First-principles data

compound	space group	case	functional	remark	result	experimental value
Sb2SeTe2	-	nanosheet, +0.75% in-plane biaxial strain	DFT (r2SCAN)	-	mean electron effective mass 0.13 m_e	-
SiGe	Pnma	uniaxial strain ε = +1% along [010]	Tersoff (force field)	-	volume 21.4 Å³/atom	-
PtSi	P2_13	-	PET-OMAD-S (machine-learned potential)	-	volume 14.6 Å³/atom	PtSi (Pnma): volume = 14.95 Å³/atom (diffraction)
In2Al3P5	Imm2	(100) biaxial strain, ε = +2%	DFT (PBEsol)	-	longest distance from P to its first shell of neighbours 2.575 Å; strain normal to the (100) plane -1.252 %	-
Ge5SiN8	I-4	-	DFT (PBEsol)	-	lowest optical phonon at the zone centre (negative if imaginary) 153.5 cm⁻¹; mean electronic relative permittivity 5.534; long-wavelength refractive index (mean over directions) 2.353; birefringence (extraordinary less ordinary index) -0.003	-
Fe2Co3Ni3	P-4m2	-	RPBE	doubtful: it includes the strain energy of another functional's geometry	formation energy -0.05 eV/atom	-
InF3	R-3c	under 5 GPa	AM05	-	calculated smallest direct gap 4.223 eV	InF3 (R-3c) at ambient pressure: band gap = 8.2 eV
Pt2SSe3	P-3m1	P-3m1 chemical order, 12% hetero-pairs	DFT (PBE)	-	density of states within about 0.4 eV of the Fermi level 0.228 states/eV per atom	-